DFT results

| compound | symmetry | expt. | theory | remark | result |
|---|---|---|---|---|---|
| Y3Mg3Cu2Ga | P-62m | - | r2SCAN | - | mean Bader basin volume (Y) 18.5 Å³; mean Bader basin volume (Mg) 8.8 Å³; mean Bader basin volume (Cu) 36.1 Å³; mean Bader basin volume (Ga) 42.8 Å³ |
| CaIr5P2 | Immm | - | r2SCAN | - | reflectance (450 nm) 49 %; reflectance (550 nm) 58 %; reflectance (633 nm) 54 %; reflectance (650 nm) 53 % |
| LiNpS2 | I41/amd | - | r2SCAN | - | electron effective mass 0.65 m_e |
| CuSe8Ti4 | F-43m | - | r2SCAN | - | states at the Fermi level per eV per atom of its element (Cu 3d) 0.076; states at the Fermi level per eV per atom of its element (Ti 3d) 1.35; states at the Fermi level per eV per atom of its element (Se 4p) 0.11 |
| CoCrV2 | P4/mmm | - | r2SCAN | - | quadrupole coupling size (Cr) 7.80 MHz; highest NQR line (Cr) 3.90 MHz; field gradient Vzz (Co) 1.39 ×10²¹ V/m²; field gradient's asymmetry (Co) 0.00; quadrupole coupling size (Co) 14.1 MHz; highest NQR line (Co) 3.03 MHz |
| Al5KS8 | C2/m | - | r2SCAN | - | formation energy -1.30 eV/atom |
| HgCoNpO6 | P-31c | - | r2SCAN+U | - | nearest neighbours (Co–O) 1.91 Å; nearest neighbours (Np–O) 2.02 Å; nearest neighbours (Hg–O) 2.35 Å |
| Ca3MgTe4 | P4/mmm | - | r2SCAN+rVV10 | - | field gradient Vzz (Mg) -0.52 ×10²¹ V/m²; field gradient's asymmetry (Mg) 0.00; quadrupole coupling size (Mg) 2.48 MHz; highest NQR line (Mg) 0.744 MHz |
| MnO6Ra2W | Fm-3m | - | HSE06 | - | calculated least direct gap 3.61 eV; calculated band gap with spin-orbit coupling 3.57 eV |
| cubic MoO6Sr2Zn | - | MoO6Sr2Zn (I4/m): band gap 2.7 eV (powder, diffuse reflectance) | HSE06 | - | calculated band gap 3.54 eV |
| Ag8In2Sc | C2/m | - | r2SCAN | - | mean Bader charge (Sc) 1.61 e; mean Bader charge (Ag) -0.29 e; mean Bader charge (In) 0.35 e |
| ordered In1.5Al0.5O3 | R-3 | - | r2SCAN | - | elastic constant (C11) 309 GPa; elastic constant (C12) 123 GPa; elastic constant (C13) 130 GPa; elastic constant (C33) 255 GPa; elastic constant (C44) 75.7 GPa; elastic constant (C14) -10.3 GPa |
| Br8Li2PbPu | P-1 | - | r2SCAN+rVV10 | - | sizes of spin moments (with spin-orbit coupling, Pu) 3.82 μB; net spin moment (with spin-orbit coupling) 3.87 μB per formula unit |
| LiYbAlF6 | P-31c | - | r2SCAN | - | shear modulus 37.2 GPa; Young's modulus 95.6 GPa; Poisson ratio 0.29; density 4.96 g/cm³; hydrostatic bulk modulus 74.2 GPa; universal anisotropy index 1.6 |
| Ag2Au3F6 | R-3c | - | r2SCAN | - | states at the Fermi level 0.41 per eV per atom |
| Ni | Fm-3m | - | r2SCAN | - | states at the Fermi level 1.18 per eV per atom |
| SrCu4S3 | Cmcm | - | r2SCAN | - | gap slope with pressure -43.7 meV/GPa; calculated gap slope with log volume 3.12 eV; calculated least direct gap slope with log volume 2.20 eV; hydrostatic bulk modulus 71.5 GPa |
| Ge2La2OY2 | I4/mmm | - | r2SCAN | metallic, and in good metals electrons carry most of the heat | electronic thermal conductivity by Wiedemann Franz at 300 K (PBEsol) 4.6 W/(m K); bulk over shear modulus 1.69; longitudinal sound speed 4.80 km/s; transverse sound speed 2.76 km/s; mean sound speed 3.07 km/s; Debye temperature 314 K; minimum lattice thermal conductivity 0.68 W/(m K) |
| BaCuIn2Ge | I4mm | - | r2SCAN | - | nearest neighbours (Cu–Ge) 2.48 Å; nearest neighbours (Cu–In) 2.71 Å; nearest neighbours (Ba–Ge) 3.42 Å |
| MnRhCuGa | F-43m | - | r2SCAN | - | colour CIELAB (L*) 77; colour CIELAB (a*) -2; colour CIELAB (b*) -1; colour CIELAB (C*) 2 |
| ordered Sc3PTe0.5Se1.5 | C2/m | - | r2SCAN | - | plasma frequency 2.41 eV; rms Fermi velocity 3.60 ×10⁵ m/s; resistivity times mean free path 32.5 ×10⁻¹⁶ Ω m²; lowest plasma frequency 1.60 eV; highest plasma frequency 3.23 eV; resistivity times mean free path along best axis 19.1 ×10⁻¹⁶ Ω m² |
| AuCa6Ga5 | Cmmm | - | r2SCAN | metallic, and in good metals electrons carry most of the heat | bulk over shear modulus 1.88; longitudinal sound speed 4.10 km/s; transverse sound speed 2.29 km/s; mean sound speed 2.55 km/s; Debye temperature 262 K; minimum lattice thermal conductivity 0.58 W/(m K) |
| C7ScY12 | R-3 | - | r2SCAN | - | states at the Fermi level per eV per atom of its element (Y 4d) 0.50; states at the Fermi level per eV per atom of its element (Sc 3d) 0.44; states at the Fermi level per eV per atom of its element (C 2p) 0.092 |
| La5Ru | C2/m | - | r2SCAN | - | formation energy -0.11 eV/atom |